Computed values

## monoclinic Ba3Bi2P4O16 (No. 15)
HSE06 results
V/N: 15.0 A^3/atom
expt.: volume 14.60 Å³/atom (diffraction)

## tetragonal InAu2Ho2 (No. 127)
r2SCAN results
V/N: 22.9 A^3/atom

## monoclinic Cu3Pd4 (No. 12)
r2SCAN results
V/N: 13.8 A^3/atom

## orthorhombic CuPd2Ta (No. 59)
r2SCAN results
V/N: 14.5 A^3/atom

## rhombohedral SnTe7S16 (No. 166)
HSE06+D3 results
V/N: 23.3 A^3/atom

## Rh3InSnSe2 (R-3m)
r2SCAN results
V/N: 18.8 A^3/atom

## monoclinic ordered Ba0.25Ca1.75Hf3O8 (No. 8)
r2SCAN results
V/N: 14.3 A^3/atom

## trigonal ordered Mg0.8Cd0.2Te (No. 156)
r2SCAN results
V/N: 34.1 A^3/atom

## tetragonal CdAg2SiTe4 (No. 121)
r2SCAN+rVV10 results
V/N: 31.0 A^3/atom

## monoclinic SnCdCu2Te3Se (No. 8)
r2SCAN+rVV10 results
V/N: 28.3 A^3/atom

## tetragonal Ti4SiBi2 (No. 140)
r2SCAN results
V/N: 19.5 A^3/atom

## Sr24Hf3ReO32 (Pm-3m)
HSEsol results
V/N: 16.7 A^3/atom

## triclinic Ga2GeO5 (No. 2)
r2SCAN+rVV10 results
V/N: 10.4 A^3/atom

## monoclinic Ca3Ni4MnS8O32 (No. 12)
r2SCAN+U results
V/N: 11.9 A^3/atom

## La2SF4 (P-3m1)
HSE06 results
V/N: 22.0 A^3/atom

## SrZrGeO5 (C2/c)
r2SCAN results
V/N: 14.1 A^3/atom